DFT results

Crystal; Symmetry; Case; Method; Remark; Result; expt.
brownmillerite barium indate; -; -; DFT-PBEsol; doubtful; hole effective mass mh* harmonically averaged over directions 0.714 m_0; -
Ca7As3O2; I4/mmm; -; DFT (LDA); -; calculated energy band gap 0.0 eV; -
urea (CH₄N₂O); -; under an applied pressure of 6 GPa; r2SCAN+D3(BJ); -; calculated energy band gap 5.9 eV; CH4N2O (P-421m) at ambient pressure: optical gap 6.18 eV (optical data)
Pd₄Cu₃Ge; I4/mmm, #139; -; DFT (r2SCAN); -; near-Fermi-level density of states (DOS, window half-width ≈ 0.2 eV) 0.307 states/eV per atom; -
MnAgGa₂; P4/mmm, #123; -; MS2; -; "near-Fermi-level density of states (DOS, window half-width ≈ 0.2 eV) 0.300 states/eV per atom; average Fermi velocity 5.409 10⁵ m/s; spin polarization ratio near the Fermi energy 12.64 %; maximum local spin moment 2.273 μ_B"; -
Mn₃Ge; P6₃/mmc, #194; [11̄00] axis strained by +2.4%, remaining dimensions unchanged; EV93; -; net spin moment 1.2 μB/atom; unstrained Mn3Ge (D0_22, I4/mmm): saturation moment per atom 0.23 μB (298 K, composition Mn3.4Ge)
Ti₃Cu₂AgS₈; R3̄m, #166; -; hybrid DFT (HSE06); -; near-Fermi-level density of states (DOS, window half-width ≈ 0.4 eV) 0.243 states/eV per atom; -
ordered MgS₀.₈Te₀.₂; I4̄, #82; -; SevenNet-0 (machine-learned potential); -; "elastic tensor component C44 24.93 GPa; polycrystalline Poisson's ratio ν (Hill average) 0.332; longitudinal acoustic velocity (polycrystalline average) 5.280 km/s; S-wave velocity of the polycrystalline material 2.651 km/s; θD from elastic constants 303.0 K"; -